First-principles data

Compound, Symmetry, Case, Theory, Remark, Result, measured
ordered Mg0.6Zn0.4O, #12, "neutral vacancy on the O sublattice (next to 2 Mg and 4 Zn), 30-atom cell, from the pure elements", GGA-PBEsol, -, defect formation energy 4.95 eV, -
Co2NiSi6, #139, -, r²SCAN, -, density of electronic states g(E) within roughly 0.4 eV on either side of the Fermi level 0.221 states/eV per atom, -
Ge3NaP3, #26, "Li-on-Na substitution, 1 in 4", HSE06@PBE, -, calculated largest eigenvalue gap in the neighborhood of the Fermi level 1.542 eV; calculated energy gap between occupied and unoccupied states 1.542 eV, "undoped Ge3NaP3 (Pmc21): band gap 2.06 eV (powder, diffuse reflectance)"
CsHgSe3Y, #63, -, vdW-DF-cx, -, mh* (harmonic average over directions) 0.427 mₑ, -
InAl3N4, P3m1, "(11-20) surface, 4.8 Å film", DFT-LDA, doubtful: it includes the strain energy of another functional's geometry, surface energy σ 2.09 J m-2, -
InGa5Se6, Cm, -, r²SCAN+D3(BJ), -, formation energy per atom -0.67 eV atom⁻¹, -
Fe3Ga, -, "(111) thin film, about 8 Å thick, with Pt for the outermost Fe", r²SCAN+rVV10, -, density of electronic states g(E) within roughly 0.2 eV on either side of the Fermi level 0.487 states/eV per atom; spin polarization P close to the Fermi level -34.62 %; highest spin moment of any atom 2.888 μB, -
Cd2TiSnO6, R3, -, MACE-MPA-0+D3(BJ) (machine-learned potential), -, formation energy per atom -2.04 eV atom⁻¹, -
AsGaIn2P2, #9, -, WC, doubtful: it includes the strain energy of another functional's geometry, excess enthalpy over a mechanical mixture of Cc Ga3AsP2 and Cc In3AsP2 8.080 meV per atom, -
CdIn4MgO8, #216, -, GGA-PBE, -, cell volume per atom 14.1 Å^3/atom, -
Ge2O8SiSn, #6, -, GGA-PBEsol, -, mean separation ⟨d⟩ between germanium and its 6 closest neighbors 1.903 Å, -
MoSi6Ti2, #21, "(001) face, 19.4 Å film", r²SCAN, -, calculated Eg 0.00 eV, -